HSEsol predicts that Mn2Co3NiAu2N (Fmm2) has a largest spin moment on one atom of 3.665 μB.
HSE06 predicts that BaMnSb<sub>2</sub>O<sub>8</sub> (C2/m) (120-degree spiral spin configuration) has a largest spin moment on one atom of 2.936 μB and an energy relative to the parallel start of -1.208 meV per Mn atom.
PBEsol predicts that NiAg2Mn2O6 (R3) (at 4 GPa) has a largest spin moment on one atom of 2.657 μB.
r2SCAN predicts that Sr<sub>3</sub>CaNi<sub>4</sub>O<sub>8</sub> (Pm) has a largest spin moment on one atom of 1.636 μB.
AM05 predicts that CoCrRhSe<sub>4</sub> (Cm) (120-degree spiral spin configuration) has a largest spin moment on one atom of 2.329 μB and an energy relative to the parallel start of 10.51 meV per Cr atom.
LDA predicts that PbMn<sub>2</sub>F<sub>6</sub> (P-31m) (FM) has a largest spin moment on one atom of 4.249 μB.
sX-LDA predicts that VSn<sub>3</sub>S<sub>7</sub>Se (P3m1) has a largest spin moment on one atom of 1.973 μB.
PBEsol predicts that TiNb<sub>2</sub>Mn<sub>3</sub> (P4/mmm) (ε_[001] = +3.6%, uniaxial) has a largest spin moment on one atom of 0.002 μB, an energy relative to the unstrained cell of 17.59 meV/atom and a uniaxial stress, positive in tension of 11.80 GPa.
HSE06 predicts that SrBiFeNbO<sub>6</sub> (R3) (-1.5% (0001) biaxial strain) has a largest spin moment on one atom of 3.574 μB, an energy relative to the unstrained cell of 5.102 meV/atom and a mean in-plane stress, positive in tension of -4.156 GPa.
r2SCAN+D4 gives a 2D slab of CuCl<sub>2</sub> (uniaxial strain of +2.4% in the sheet plane, transverse to the shortest primitive vector) a largest spin moment on one atom of 0.550 μB.
MS2 gives Li<sub>2</sub>MnSiSe<sub>4</sub> (I-42m) (+2.25% (001) biaxial strain) a largest spin moment on one atom of 4.318 μB.
rev-vdW-DF2 gives MnC2N2S2 (C2/m) (spins 120° spiral) a largest spin moment on one atom of 4.205 μB and an energy relative to the parallel start of -86.78 meV per Mn atom. In experiments on MnC2N2S2 (C2/m), the ordered moment is 4.02 μB (for Mn, 1.5 K, neutron powder diffraction).
r2SCAN predicts that MnPdPtO6 (P-31c) (spins ferromagnetic) has a largest spin moment on one atom of 2.884 μB.
HSE06 gives Sr2Fe2OSe2F2 (I4/mmm) (spins alternating (101) planes) a largest spin moment on one atom of 3.538 μB.
HSE06 predicts that PtRuF6 (P312) has a largest spin moment on one atom of 0.656 μB.
HSE06 predicts that PbCoS2 (P4/nmm) has a largest spin moment on one atom of 0.995 μB.
BEEF-vdW gives Cs2CuMnI5Cl (Fmm2) (spins up-up-down) a largest spin moment on one atom of 3.955 μB and an energy relative to the parallel start of 3.521 meV per Mn atom.
HSE06 gives Cu<sub>2</sub>CrSiSe<sub>4</sub> (Pmn2<sub>1</sub>) (+2.4% (100) biaxial strain) a largest spin moment on one atom of 3.696 μB.
r2SCAN gives BiI3-type FeCl<sub>3</sub> (remark: not the ground state) a largest spin moment on one atom of 3.990 μB. Experiment gives it an ordered moment of 4.3 μB (for Fe, 4.2 K, neutron diffraction).
r2SCAN gives AgTlCoCl4 (I-4) (spins up-up-down) a largest spin moment on one atom of 2.573 μB and an energy relative to the parallel start of 0.776 meV per Co atom.
LDA predicts that cubic Mn<sub>3</sub>B<sub>7</sub>O<sub>13</sub>Br boracite (++− spin pattern) has a largest spin moment on one atom of 4.567 μB and an energy relative to the parallel start of -2.718 meV per Mn atom.
PBEsol predicts that α-MnSO<sub>4</sub> (-3.6% biaxial strain parallel to (001), zero out-of-plane strain) has a largest spin moment on one atom of 4.077 μB, an energy relative to the unstrained cell of 18.67 meV/atom and a mean in-plane stress, positive in tension of -7.446 GPa. When MnSO4 (Cmcm) is measured, the ordered moment is 4.8 μB (for Mn, at 4.2 K, by neutron diffraction, on a polycrystal).
r2SCAN predicts that CrO (P4<sub>2</sub>/mmc) (-0.8% (001) biaxial strain) has a largest spin moment on one atom of 3.385 μB, an energy relative to the unstrained cell of 1.020 meV/atom and a mean in-plane stress, positive in tension of -1.442 GPa.
r2SCAN gives CaCrCoC2 (I-4m2) (spins 120° spiral) (remark: doubtful) a largest spin moment on one atom of 1.174 μB and an energy relative to the parallel start of 13.79 meV per Cr atom.